crystal & space group & system & functional & remark & result & measured \\
\hline
orthorhombic Cs1 Ho1 Mn1 Se3 & Cmcm & - & PBE & 4f levels left out & theoretical gap between filled and empty bands at the mesh's k-points, which can be wider than the band gap (0 if under 0.1 eV) 1.10 eV & - \\
trigonal Cl1 N1 Zn2 & P3m1 & (0001) in-plane biaxial strain of +2% & PET-MAD-S 1.6+D3(BJ) (machine-learned potential) & - & lowest optical phonon at the zone centre (negative if imaginary) 80.31 cm⁻¹ & - \\
B2 AlRu & Pm-3m & - & vdW-DF-cx & - & energy of formation -0.61 eV per atom & formation enthalpy = -109 kJ/mol (calorimetry) \\
rhombohedral Au3 In4 P7 & R3m & - & PET-MAD-S 1.6 (machine-learned potential) & - & bulk modulus 78 GPa & - \\
orthorhombic ordered In$_{0.5}$Ga$_{1.5}$NAs & Amm2 & - & PET-OMat-S (machine-learned potential) & - & bulk modulus 84 GPa & - \\
tetragonal Cu1 Mo2 Ru1 & P4mm & - & PBEsol & - & density 10.59 g/cm³; mean distance to the nearest neighbour 2.614 Å; lattice constant a 3.165 Å; lattice constant c 5.584 Å; mean distance from the Mo site to its 14 nearest neighbours 2.824 Å & - \\
trigonal ordered ZnS$_{0.5}$Se$_{0.5}$ & P3m1 & +1% axial strain along [0001] at fixed cross-section & HSE06@PBE & - & theoretical band gap 2.42 eV & - \\
TiMoS2Te2 & P3m1 & - & PBEsol & doubtful: it includes the strain energy of another functional's geometry & energy of formation -0.76 eV per atom & - \\
monoclinic As4 Ge1 Si1 Sn1 & P2 & under biaxial strain of -1.5% in the (001) plane, other dimensions fixed & PBE & - & mean distance to the nearest neighbour 2.462 Å; shortest distance from Ge to its first shell of neighbours 2.483 Å; longest distance from Ge to its first shell of neighbours 2.512 Å & - \\
trigonal ordered In$_{0.5}$Ga$_{0.5}$S$_{0.5}$Se$_{0.5}$ & P3m1 & (0001) in-plane biaxial strain of -1.5% & GLLB-SC & - & hole mass (harmonic mean over directions) 0.383 m_e & - \\
SnGeSb4Se8 & Cm & -3% biaxial strain in the (010) plane & r²SCAN & doubtful: the cells may differ in a second way, such as a distortion that only some of them made, so their differences needn't come from the stated change & theoretical band gap 0.28 eV & - \\
CsCl-type cobalt monoaluminide & - & - & PBE & - & volume 11.6 Å³ per atom & - \\